We ran DFT-r2SCAN on Co4CN5 (space group P-4m2) and found that its site magnetic moment (max.) is 1.89 μB, its μ_0M is 0.00 T and its magnitude of the spin polarization at the Fermi level is 0.00 %.
We ran DFT-r2SCAN on FeHgSn2 (space group P-6m2) and found that its site magnetic moment (max.) is 2.67 μB, its μ_0M is 0.00 T, its magnitude of the spin polarization at the Fermi level is 0.00 % and its E(lowest non-FM order) − E(FM) is -6 meV per magnetic atom.
When Zr4MnSi (space group P4/mcc) is calculated with DFT-r2SCAN, the site magnetic moment (max.) is 3.38 μB, the μ_0M is 0.00 T, the magnitude of the spin polarization at the Fermi level is 0.00 % and the E(lowest non-FM order) − E(FM) is -26 meV per magnetic atom.
When La3MoAs5 (space group P21/m) is calculated with r2SCAN+rVV10 (remark: the magnetic order is undecided), the site magnetic moment (max.) is 0.13 μB, the μ_0M is 0.00 T, the magnitude of the spin polarization at the Fermi level is 0.00 % and the E(lowest non-FM order) − E(FM) is 0.0 meV per magnetic atom.
When Ni2Fe3N (space group C2/m) is calculated with DFT-r2SCAN, the site magnetic moment (max.) is 2.71 μB, the μ_0M is 1.72 T, the magnitude of the spin polarization at the Fermi level is 63 % and the E(lowest non-FM order) − E(FM) is 14 meV per magnetic atom.
We ran r2SCAN+U on MoMn2MgO6 (space group Ibca) and found that its site magnetic moment (max.) is 4.12 μB, its μ_0M is 0.21 T and its E(lowest non-FM order) − E(FM) is -11 meV per magnetic atom.
We ran r2SCAN+U on Au2Mn2O5 (space group P2/c) (remark: the magnetic order is undecided) and found that its site magnetic moment (max.) is 2.88 μB, its μ_0M is 0.00 T, its magnitude of the spin polarization at the Fermi level is 0.00 % and its E(lowest non-FM order) − E(FM) is -2 meV per magnetic atom.
When NbWCo2 (space group R3m) is calculated with DFT-r2SCAN (remark: the magnetic order is undecided), the site magnetic moment (max.) is 1.86 μB, the μ_0M is 0.00 T, the magnitude of the spin polarization at the Fermi level is 2 % and the E(lowest non-FM order) − E(FM) is -12 meV per magnetic atom.
We ran DFT-r2SCAN on Al3Fe5MoHf (space group C2/m) and found that its site magnetic moment (max.) is 2.28 μB, its μ_0M is 0.00 T and its magnitude of the spin polarization at the Fermi level is 0.00 %.
When PdFeW2 (space group P-1) is calculated with DFT-r2SCAN, the site magnetic moment (max.) is 3.30 μB and the magnitude of the spin polarization at the Fermi level is 30 %.
We ran r2SCAN+U on Cs3FeI4F (space group Cm) (remark: the magnetic order is undecided) and found that its site magnetic moment (max.) is 3.20 μB, its μ_0M is 0.12 T and its E(lowest non-FM order) − E(FM) is 0.0 meV per magnetic atom.
We ran DFT-r2SCAN on V2BaSb2 (space group C2/m) and found that its site magnetic moment (max.) is 1.59 μB, its μ_0M is 0.00 T, its magnitude of the spin polarization at the Fermi level is 0.00 % and its E(lowest non-FM order) − E(FM) is -83 meV per magnetic atom.
When CaRuO4 (space group I41/amd) is calculated with DFT-r2SCAN, the site magnetic moment (max.) is 0.78 μB, the μ_0M is 0.00 T and the E(lowest non-FM order) − E(FM) is -26 meV per magnetic atom.
When Li2CuO2 (space group C2/m) is calculated with r2SCAN+U, the site magnetic moment (max.) is 0.66 μB, the μ_0M is 0.00 T and the E(lowest non-FM order) − E(FM) is -5 meV per magnetic atom. Experimentally, Li2CuO2 (Immm) has an ordered moment of 0.92 μB (for Cu, very low temperature) and a saturation moment per atom of 0.198 μB (single crystal, in a saturating field, 1.45 K, pulsed-field magnetization to 60 T).
When WNbSrTe5 (space group Pm) is calculated with DFT-r2SCAN, the site magnetic moment (max.) is 0.46 μB, the μ_0M is 0.01 T, the magnitude of the spin polarization at the Fermi level is 18 % and the E(lowest non-FM order) − E(FM) is 5 meV per magnetic atom.
When lammerite (copper(II) orthoarsenate) is calculated with r2SCAN+U, the site magnetic moment (max.) is 0.74 μB, the μ_0M is 0.00 T and the E(lowest non-FM order) − E(FM) is -10 meV per magnetic atom.
When Ir3La5Ba (space group C2/m) is calculated with DFT-r2SCAN (remark: the magnetic order is undecided), the site magnetic moment (max.) is 0.09 μB and the magnitude of the spin polarization at the Fermi level is 12 %.
When MnTiSc2 (space group Fm-3m) is calculated with DFT-r2SCAN, the site magnetic moment (max.) is 4.04 μB, the μ_0M is 0.06 T, the magnitude of the spin polarization at the Fermi level is 12 % and the E(lowest non-FM order) − E(FM) is -370.7 meV per magnetic atom.
We ran r2SCAN+U on Y3NiO6 (space group R-3) (remark: the magnetic order is undecided) and found that its site magnetic moment (max.) is 1.73 μB, its μ_0M is 0.09 T and its E(lowest non-FM order) − E(FM) is 0.0 meV per magnetic atom.
We ran r2SCAN+U on FeNi6O7 (space group C2) and found that its site magnetic moment (max.) is 3.33 μB, its μ_0M is 0.00 T and its E(lowest non-FM order) − E(FM) is -100 meV per magnetic atom.
When Mn2PdBi2 (space group Imm2) is calculated with r2SCAN+rVV10, the site magnetic moment (max.) is 4.30 μB, the μ_0M is 0.88 T, the magnitude of the spin polarization at the Fermi level is 10 % and the E(lowest non-FM order) − E(FM) is 29 meV per magnetic atom.
When La2Ni2O5 (space group C2/c) is calculated with r2SCAN+U, the site magnetic moment (max.) is 1.62 μB, the μ_0M is 0.00 T and the E(lowest non-FM order) − E(FM) is -25 meV per magnetic atom.
When MnY3O6 (space group P4/mmm) is calculated with r2SCAN+U (remark: the magnetic order is undecided), the site magnetic moment (max.) is 3.48 μB, the μ_0M is 0.38 T, the magnitude of the spin polarization at the Fermi level is 11 % and the E(lowest non-FM order) − E(FM) is 2 meV per magnetic atom.
When Pd4Ni (space group P-3m1) is calculated with DFT-r2SCAN, the site magnetic moment (max.) is 1.15 μB, the μ_0M is 0.38 T, the magnitude of the spin polarization at the Fermi level is 58 % and the E(lowest non-FM order) − E(FM) is 22 meV per magnetic atom.
We ran DFT-r2SCAN on KTcO5As (space group C2/c) and found that its site magnetic moment (max.) is 1.37 μB, its μ_0M is 0.00 T and its E(lowest non-FM order) − E(FM) is -295 meV per magnetic atom.
We ran r2SCAN+U on W6Fe3Mn12NiNaO36 (space group P1) and found that its site magnetic moment (max.) is 4.15 μB, its μ_0M is 0.74 T and its E(lowest non-FM order) − E(FM) is -70 meV per magnetic atom.
We ran r2SCAN+U+rVV10 on CoNiO3 (space group R-3) and found that its site magnetic moment (max.) is 1.32 μB, its μ_0M is 0.27 T, its magnitude of the spin polarization at the Fermi level is 100 % and its E(lowest non-FM order) − E(FM) is 51.8 meV per magnetic atom.
When LiV2F6 (space group P321) is calculated with r2SCAN+U, the site magnetic moment (max.) is 2.17 μB, the μ_0M is 0.58 T and the E(lowest non-FM order) − E(FM) is 11 meV per magnetic atom.
We ran r2SCAN+U on OsTi2Sr2KO9 (space group P21/m) and found that its site magnetic moment (max.) is 1.07 μB, its μ_0M is 0.00 T and its E(lowest non-FM order) − E(FM) is -261 meV per magnetic atom.
We ran DFT-r2SCAN on MnMgN2 (space group I-42d) and found that its site magnetic moment (max.) is 2.36 μB, its μ_0M is 0.00 T, its magnitude of the spin polarization at the Fermi level is 0.00 % and its E(lowest non-FM order) − E(FM) is -11 meV per magnetic atom.
When TiNi2BiO6 (space group P21) is calculated with r2SCAN+U+rVV10, the site magnetic moment (max.) is 1.71 μB, the μ_0M is 0.00 T and the E(lowest non-FM order) − E(FM) is -26 meV per magnetic atom.
When ScCoCu2O5 (space group Pna21) is calculated with r2SCAN+U, the site magnetic moment (max.) is 0.64 μB, the μ_0M is 0.25 T and the E(lowest non-FM order) − E(FM) is 1 meV per magnetic atom.